DFT results

VFe2Sn [Ama2]; DFT-PBE; computed band-gap energy 0.00 eV
Hf2TiSnS8, sheet, +1.6% biaxial strain in its plane; DFT-HSE06; computed band-gap energy 1.48 eV
cuprous chromite [C2/m], ε$_{biax}$ = +0.5% in the (001) plane; DFT-HSE06; computed band-gap energy 3.23 eV; vs measured: unstrained CuCrO2 (R-3m): band gap 3.2 eV
hexagonal Li3P [P63/mmc], +1% biaxial strain in the (11-20) plane; DFT-PBE; computed band-gap energy 0.71 eV
Al$_{2}$InAs$_{3}$ [P3m1]; LAK; computed band-gap energy 1.55 eV
Ge$_{4}$SSe$_{2}$Te [Pm], uniaxially strained by -1% along [010]; PBE0@PBE; computed band-gap energy 1.69 eV
FeSe, sheet; DFT-PBEsol (remark: doubtful); computed band-gap energy 0.00 eV
Mg$_{2}$ScSe$_{3}$F [P$\bar{6}$m2]; rSCAN; computed band-gap energy 1.83 eV
K2ZrWO6 [P4/mmm], -0.8% biaxial strain in the (100) plane; DFT-PBEsol; computed band-gap energy 0.00 eV
InScYN$_{3}$ [P$\bar{3}$m1], 33% unlike-species pairs, P$\bar{3}$m1 ordering; DFT (LDA); computed band-gap energy 0.81 eV
Ga$_{2}$AlLi$_{2}$As [P3m1], +3% biaxial (10$\bar{1}$0) strain at constant perpendicular cell length; DFT-PBEsol; computed band-gap energy 0.00 eV
TiMoN [I41md], -1.6% biaxial strain in the (001) plane; DFT-PBE; computed band-gap energy 0.00 eV
PbCdSe2 [P-6m2]; PBE+D3(BJ); computed band-gap energy 0.00 eV
gallium(III) phosphide [R$\bar{3}$m]; DFT (LDA); computed band-gap energy 0.70 eV; vs measured: GaP (zincblende, F-43m): band gap 2.27 eV (300 K, indirect)
AlBiO$_{3}$ [R3c], P = 5 GPa; HSE03; computed band-gap energy 3.74 eV
LiLaH$_{2}$F$_{2}$ [R3m]; PBE+D3(BJ); computed band-gap energy 2.56 eV
Cd$_{3}$PBi [Cmme]; DFT-PBEsol; computed band-gap energy 0.00 eV
MoWO$_{6}$ [P2$_{1}$], uniaxially strained by +1.5% along [010]; PBE0@PBE; computed band-gap energy 3.60 eV
SnGe3S2Se2 [Pm], +1.6% biaxial strain in the (001) plane, other dimensions held; rev-vdW-DF2; computed band-gap energy 0.90 eV
YKS$_{2}$ [R$\bar{3}$m]; HSE06@PBE; computed band-gap energy 3.45 eV; vs measured: YKS2 (R-3m): band gap 4.01 eV (doped, band edge in photoluminescence excitation)
SnHfO$_{4}$ [P2$_{1}$/c], uniaxially strained by +3% along [001]; DFT-PBE; computed band-gap energy 2.60 eV
Al$_{2}$NP [P3m1], +2.4% [1$\bar{1}$00] uniaxial strain, lateral dimensions fixed; PBE0 (remark: doubtful: the step to a band edge, which was taken from another method's bands, may not hold here); computed band-gap energy 0.00 eV
MgSnN2 [P3m1], on the lattice of MgGeN2; DFT-PBE; computed band-gap energy 0.20 eV; vs measured: unstrained MgSnN2 (alloy, Fm-3m): band gap 2.3 eV
ScAuSe$_{2}$ [P3m1], ε$_{biax}$ = +1.2% in the (11$\bar{2}$0) plane; DFT-PBE; computed band-gap energy 0.00 eV
barium aluminum tantalate [P4/mmm], shear strain of +1.8% between the [100] and [001] directions; HSE06@PBE; computed band-gap energy 2.80 eV
ScInN$_{2}$ [P4/mmm]; DFT-PBE; computed band-gap energy 0.40 eV
orthorhombic calcium hafnate, +1.5% biaxial (100) strain at constant perpendicular cell length; DFT (LDA); computed band-gap energy 4.40 eV
Mg$_{4}$Se$_{3}$Te [Cm]; HSEsol; computed band-gap energy 2.83 eV
scandium tantalate [Cmmm]; DFT (LDA); computed band-gap energy 2.52 eV
α-KHF2 [I4/mcm], +0.75% uniaxial strain along [110]; HSE06+D3(BJ); computed band-gap energy 9.35 eV
RuLaBa$_{2}$O$_{6}$ [R$\bar{3}$], P = 5 GPa; HSE06@PBE; computed band-gap energy 2.15 eV
GaB$_{3}$P$_{4}$ [Amm2], Ima2 configuration; PW91; computed band-gap energy 0.40 eV